First-principles data

Formula & Space group & System & expt. & Theory & Remark & Result \\
\hline
Pb2ZrTiO6 & Cm, No. 8 & V_O^× defect (next to 1 Ti and 1 Zr), 30-atom cell & - & DFT (PBEsol) & - & average outward movement of the atoms coordinating the defect site 0.041 Å; maximum atomic displacement in the host lattice 0.181 Å \\
FeCo4 & I4/mmm & (110) surface, 3.5 Å film & - & revPBE & - & net magnetic moment μ 2.03 μB per atom \\
ordered W0.5Mo0.5S2 & P-6m2, No. 187 & under -3% of biaxial strain in the (0001) plane & unstrained W0.5Mo0.5S2 (alloy, P63/mmc): band gap = 1.4 eV (photoluminescence at ambient conditions) & PBE+D3(BJ) & - & computed widest gap in the density of states around E_F 0.894 eV; computed HOMO-LUMO gap 0.894 eV \\
Al5InP3As3(010) surface & Cm, No. 8 & 12.0 Å film & - & HSE06@PBE & - & electron affinity χ 4.08 eV \\
ScAgSn & P31m, No. 157 & - & - & r2SCAN meta-GGA & - & length of lattice vector a 7.159 Å; c 4.320 Å \\
GaAl6P7 & Cm, No. 8 & Hg_Al defect (site 3 of 6), 1 in 18 & - & DFT (PBEsol) & - & substitutional energy 2.30 eV \\
InAlAsSb & P3m1, No. 156 & V_As^× defect, 36-atom cell & - & DFT (PBEsol) & - & mean density of states in a window of roughly ±0.4 eV centred on E_F 0.190 states/eV per atom \\
Zr2Co2In(100) surface & P4/mbm, No. 127 & 7.1 Å film & - & DFT (PBEsol) & - & mean nearest-neighbor separation 2.565 Å; slab thickness between the outermost nuclei 5.601 Å; minimum interatomic distance 2.493 Å \\
WMoO6 & Pmc21 & sheet, 3 layers & - & HSE06@PBE & doubtful & electron affinity χ 8.07 eV \\
w-BN(11-20) surface & - & 5.1 Å film & BN (cubic, F-43m): electron affinity = -0.3 eV & DFT (PBE) & - & electron affinity χ 2.65 eV \\
TaWMoP3 & Amm2, No. 38 & V_P^× defect (next to 4 Ta and 2 W), 30-atom cell, from the pure elements & - & DFT (PBE) & doubtful: it includes the strain energy of another functional's geometry & ΔE_f 3.42 eV \\
ordered Sn0.5Ge0.25Si0.25(11-20) surface & R3m, No. 160 & 6.4 Å film, hydrogen-capped & - & PW91 & doubtful: it includes the strain energy of another functional's geometry & surface formation energy with respect to the bulk and H2 molecules 0.158 J m⁻² \\
Zn2Cd3In3 & P1, No. 1 & - & - & r2SCAN meta-GGA & - & computed electronic band gap 0.00 eV \\
ordered In0.5Ga0.5Se & P-3m1, No. 164 & 2D sheet, 3 layers & - & PBE+D3(BJ) & doubtful & VBM depth below vacuum 5.53 eV \\
ordered Si1.5Sn0.5C(11-20) surface & P3m1, No. 156 & 7.0 Å film & - & DFT (PBEsol) & doubtful: it includes the strain energy of another functional's geometry & γ_surf 0.80 J m⁻² \\
TaS2 & R-3m, No. 166 & 2D sheet, 1 layer & TaS2 (P63/mmc): work function = 5.6 eV & r²SCAN+rVV10 & - & work function Φ 5.11 eV \\
Li3NbS2Te2 & Cmm2, No. 35 & S_Te^× defect, 32-atom cell, from the pure elements & - & optB88-vdW & - & ΔE_f -1.24 eV \\
MgAg2(001) surface & Cmcm, No. 63 & 9.5 Å film & - & r2SCAN meta-GGA & - & mean density of states in a window of roughly ±0.2 eV centred on E_F 0.291 states/eV per atom \\
1T-HfS2 & - & 2D sheet, 1 layer & - & HSE06@PBE & - & VBM depth below vacuum 6.94 eV \\
AgAlSb4O12 & P2/m & Sn substituting for Sb (site 2 of 2), 25% Sn & - & DFT (PBEsol) & - & length of lattice vector a 4.421 Å; cell length b 9.159 Å; c 5.188 Å; mean dopant-site bond length (CN = 6) 2.069 Å; change in average atomic volume -1.862 % \\
In4Ga4AsP7 & Pm, No. 6 & - & - & DFT (PBE) & - & m_e* 0.05 m₀ \\
ZnSiN2(11-20) surface & P3m1, No. 156 & 9.1 Å film & - & PET-MAD-S 1.6+D3(BJ) (machine-learned potential) & - & γ_surf 1.43 J m⁻² \\
AuCoAs2 & P-3m1, No. 164 & V_As^× defect, 36-atom cell, from the pure elements & - & PET-OMat-S (machine-learned potential) & - & ΔE_f 1.08 eV \\
InSb & - & slab cut parallel to the (110) plane, about 9 Å thick & - & HSE06@PBE & - & computed electronic band gap 1.17 eV \\
GdYN2(110) surface & P4/mmm, No. 123 & 9.8 Å film & - & DFT (PBEsol) & - & mean nearest-neighbor separation 2.335 Å; slab thickness between the outermost nuclei 7.286 Å; minimum interatomic distance 2.313 Å \\
YPtCu4 & F-43m & neutral Cu-on-Y antisite, 24-atom cell, from the pure elements & - & PBE+rVV10L & doubtful: it includes the strain energy of another functional's geometry & ΔE_f 2.15 eV \\
HfSSe & C2/m, No. 12 & 2D sheet, 2 layers & - & HSE06@PBE & - & electron affinity χ 4.68 eV \\
TaNbO5 & P2/m, No. 10 & As_O defect (site 5 of 6), 10% As & - & r2SCAN meta-GGA & doubtful & length of lattice vector a 5.574 Å; change in average atomic volume 2.649 % \\
cuprite (Cu2O) & - & (111)-oriented surface, 7.5 Å film & Cu2O (cuprite, Pn-3m): electron affinity = 3.2 eV & DFT (PBE) & - & electron affinity χ 4.28 eV \\
CuAg3I4 & P-43m, No. 215 & - & - & DFT (PBE) & - & mean atomic volume 34.4 Å³ per atom \\
MnAl & P4/mmm & (110) surface, 3.9 Å film & - & DFT-LDA & doubtful & mean density of states in a window of roughly ±0.2 eV centred on E_F 1.303 states/eV per atom; spin polarisation in the vicinity of the Fermi level -49.57 % \\
LaRhGe3 & I4mm, No. 107 & - & - & LDA+SOC & - & mean density of states in a window of roughly ±0.2 eV centred on E_F 0.336 states/eV per atom \\